First-principles data

Task: estimate the r2SCAN result for Y3SnSe2 (space group P-3m1).
Answer: atomic volume 26.2 A^3/atom

Task: estimate the r2SCAN result for the (11-20) surface of Be2Al3As3Te2 (space group R3m).
Answer: E_ad (intact NH3, r2SCAN) -1.82 eV

Task: estimate the r2SCAN result for Y19Hf2N23 (space group P4/mmm) (remark: the magnetic order is undecided).
Answer: net magnetization 0.02 μB/atom

Task: estimate the r2SCAN+rVV10 result for neutral V_Br in Ba4Te3Br (space group I4/mmm) (Br-rich conditions).
Answer: defect formation enthalpy ΔH_f 4.33 eV

In the lab, NiMoO4 (P2/c) shows a band gap of 1.7 eV (polycrystal, 295 K, optical reflectance edge).
Task: estimate the HSE06 result for wolframite-type NiMoO4 (space group P2/c).
Answer: calculated E_g (direct) 3.50 eV, calculated density 5.73 g/cc and decomposition energy ΔE_d (compound minus competing phases) 27 meV per atom

Q: What does r2SCAN give for AgNb3Se6 (space group Cmc21)?
A: The B_0 is 49 GPa.

Q: What does r2SCAN+rVV10 give for a (-111) slab of La31YCTe23 (space group P1)?
A: The surface energy per unit area is 0.92 J/m2.

Task: estimate the r2SCAN result for SrMgGe (space group P4/nmm).
Answer: calculated density 3.90 g/cc, decomposition energy ΔE_d (compound minus competing phases) -88 meV per atom, E_coh 3.10 eV per atom and DOS at E_F 0.02 per eV per atom

When Sm3Sb5O12 (I-43m) is measured, the volume is 16.80 Å³/atom (diffraction).
Task: estimate the r2SCAN result for Sm3Sb5O12 (space group I-43m).
Answer: atomic volume 16.4 A^3/atom

Q: What does r2SCAN+rVV10 give for Cs6Ga13Ge13As8 (space group F-43m)?
A: The shear elastic modulus is 45 GPa and the E-modulus is 105 GPa.

Task: estimate the r2SCAN result for a (0001) slab of RhTi3V4S14 (space group P3) (remark: on the Rh side of (0001), next to Rh).
Answer: r2SCAN E_act for H2_ads dissociation 0.32 eV, H2 dissociation TS energy (r2SCAN) -0.06 eV and r2SCAN final-state (FS) energy of H2 split into neighbouring adsorbates -0.33 eV

Task: estimate the PBEsol result for a (111) slab of ScTiTaOs4Al (space group P4/mmm).
Answer: work function Φ 4.24 eV